DFT results

Crystal, Space group, Case, Functional, Remark, Top optical phonon [cm⁻¹], expt.
monoclinic WNiO4, -, -, PBEsol, not the ground state; without LO-TO splitting, 829, "highest zone-centre phonon = 887 cm⁻¹ (powder, Raman scattering)"
In3Nb5, No. 65, -, PBEsol, without LO-TO splitting, 239, -
Cs2NaScH6, Fm-3m, -, PBEsol, without LO-TO splitting, 1311, -
Bi6Ag3PtNi2, No. 148, (0001) plane strained biaxially by +0.5%, PET-OMAD-S (machine-learned potential), without LO-TO splitting, 174, -
V2PbO6, No. 162, -, PBEsol, without LO-TO splitting, 725, -
CuSiO3, No. 51, +3% [010] uniaxial strain, r²SCAN+D3(BJ), not the ground state; without LO-TO splitting, 1093, -
NbPdS2, P-6m2, -, HSE06, without LO-TO splitting, 516, -
MnAlSn, Pnma, +1.6% biaxial strain in the (001) plane, HSE06, without LO-TO splitting, 397, -
CoHfGe, No. 129, -, r2SCAN, without LO-TO splitting, 295, -
Sc6P3TeSe2, No. 12, with the lattice vectors of Sc6As3TeSe2, PBEsol, without LO-TO splitting, 349, -
GdHBr2, No. 194, with the lattice vectors of ErHBr2, r²SCAN+D3(BJ), without LO-TO splitting, 1208, -
TiTa4NbC6, P3m1, -, PET-MAD-S 1.6 (machine-learned potential), without LO-TO splitting, 643, -